Simulation summary

PBE predicts that a fluorite-type platinum dialuminide(110) slab (12.6 Å slab) has a γ_surf of 1.31 J/m2.
PBEsol gives an Al₂NP(112̄0) slab (space group #156) (7.0 Å slab) (remark: doubtful: it includes the strain energy of another functional's geometry) a γ_surf of 0.48 J/m2.
r²SCAN+D3(BJ)-ATM gives YScTaNbO8 (space group P2) (remark: doubtful) a hole conductivity effective mass (directional harmonic mean) of 2.208 m₀.
r2SCAN predicts that a fluorite-type nickel disilicide(110) slab (3.8 Å slab) has a work function of 4.52 eV. In experiments on NiSi2 (Fm-3m), the work function is 5.03 eV.
PBEsol gives a neutral Li-on-Pt antisite (site 1 of 3) in Li4Pt3Pd3B2 (space group P21) (24-atom cell) an average outward displacement of the defect's nearest neighbors of 0.220 angstrom and a maximum host-atom displacement of 0.281 angstrom.
r2SCAN gives the (111) surface of fluorite-type CoSi2 (space group Fm-3m) (12.3 Å film) a work function of 5.16 eV. As measured, CoSi2 (Fm-3m) has a work function of 4.4 eV.
SCAN predicts that a MoIr(112̄0) slab (space group #187) (9.6 Å slab) has a N(E) within ~0.2 eV of E_F of 0.903 states/eV per atom.
PBE+D3(BJ) predicts that ordered SnS₁.₅Se₀.₅ (space group #12) has a cell volume per atom of 23.2 Å^3/atom.
r2SCAN predicts that the (10-11) surface of anti-CdI2-type Ti2O (space group P-3m1) (11.4 Å film) has a N(E) within ~0.2 eV of E_F of 0.530 states/eV per atom.
r2SCAN predicts that the Zr_Ti defect in TiTaSi₄ (space group #5) (site fraction 1/5) has a N(E) within ~0.4 eV of E_F of 0.390 states/eV per atom.
PBE+D3 predicts that a body-centered cubic gold(111) slab (8.4 Å slab) has a work function of 4.91 eV. Experimentally, Au (fcc, Fm-3m) has a work function of 5.31 eV ((111) face).
LDA gives a neutral Sb-on-Te antisite (site 2 of 6) in a sheet of BiSb3Te6 (20-atom cell) (remark: doubtful) a work function of 5.16 eV.
PBEsol gives a (100)-cut slab of NaGa₄ (~8 Å thick, outermost Ga replaced by Al) a ⟨d_NN⟩ of 2.699 angstrom, a geometric thickness (center to center of the outermost atoms) of 6.771 angstrom and a nearest-neighbour distance from a substitution site to the rest of the slab of 2.587 angstrom.
r²SCAN+rVV10 gives Hf2Al3 (space group Fdd2) (remark: doubtful: it includes the strain energy of another functional's geometry) a formation enthalpy of -0.48 eV atom⁻¹.
PW91 gives the V_Co[0] defect (6-fold site) in Co₃O₄ (cobaltosic oxide) (space group #141) (calculated in a cell of 28 atoms) (remark: doubtful: the moment doesn't fit the electron count, so bands are partly filled on this k-mesh) a M_tot per cell of 12.61 μB and a largest local magnetic moment (spin contribution) of 2.345 μB.
PBE predicts that a CuZnSe₂(112̄0) slab (space group #160) (7.9 Å slab) has a ⟨d_NN⟩ of 2.362 angstrom, a vertical distance between the film's topmost and bottommost nuclei of 6.585 angstrom and a minimum atomic pair distance r_min of 2.330 angstrom.
PBEsol gives ordered Mg₀.₅Zn₀.₅O (space group #26) a lattice parameter along the a axis of 3.273 angstrom, a lattice constant b of 5.613 angstrom, a unit cell dimension c of 5.163 angstrom, a volumetric mass density of 4.261 g/cm³, a ⟨d_NN⟩ of 1.968 angstrom and a minimum atomic pair distance r_min of 1.962 angstrom.
WC gives a two-dimensional (2D) nanosheet of HfSnSe₃Te (space group #8) (2 ML) a calculated E_g of 0.00 eV.
MS2 predicts that Fe4Co2NiPd (space group Pmma) (remark: doubtful: it includes the strain energy of another functional's geometry) has an alloy formation enthalpy from the Pmma parent compounds Fe₂CoNi and Fe₂CoPd of 49.63 meV atom⁻¹.
PBEsol gives a rocksalt titanium(III) nitride(110) slab (space group #225) (9.0 Å slab) a N(E) within ~0.2 eV of E_F of 0.397 states/eV per atom.
LDA gives Nb₃Au (space group #223) a N(E) within ~0.4 eV of E_F of 1.178 states/eV per atom.
PBEsol predicts that a LaNi₂SiGe(110) slab (space group #107) (4.1 Å slab) has a calculated E_g of 0.00 eV.
PBEsol predicts that a (100)-cut slab of YPO₄ (yttrium(III) phosphate) (~10 Å thick, outermost O replaced by Se) has a VBM depth below vacuum of 4.59 eV.
SevenNet-0 (machine-learned potential) predicts that the Sb_Cd defect (4-fold site) in Cd₂AsBr (space group #156) (site fraction 1/18) has a substitution energy E_sub of 0.33 eV.
HSE06 predicts that KRbLa₂Sn₄O₁₂ (space group #139) has a calculated E_g of 2.53 eV.
PBE gives a RhPtO₄(010) slab (space group #65) (12.9 Å slab) a γ_surf of 0.85 J/m2.
PBE gives LaFe4P12 (space group Im-3) a lattice parameter along the a axis of 7.826 angstrom. In the lab, it shows a = 7.834 Å (single crystal, 300 K, synchrotron X-ray azimuthal scan).
optB88-vdW gives AuInSb (space group #38) (remark: doubtful: it includes the strain energy of another functional's geometry) a formation enthalpy of 0.01 eV atom⁻¹.
LDA gives the I_S defect (site 1 of 2) in a sheet of Sn₃S₅Se (x_I = 20%) (remark: doubtful) a work function of 4.79 eV.
r2SCAN predicts that ordered Si₀.₅Ge₀.₂₅Sn₀.₂₅ (space group #156) has a N(E) within ~0.4 eV of E_F of 0.058 states/eV per atom.
PBE gives a FePt₂Hg(110) slab (space group #123) (4.1 Å slab) a N(E) within ~0.2 eV of E_F of 0.738 states/eV per atom and a degree of spin polarisation around E_F of -39.00 %.
revPBE gives the (11-20) surface of TiWC2 (space group R-3m) (4.5 Å film) a work function of 4.09 eV.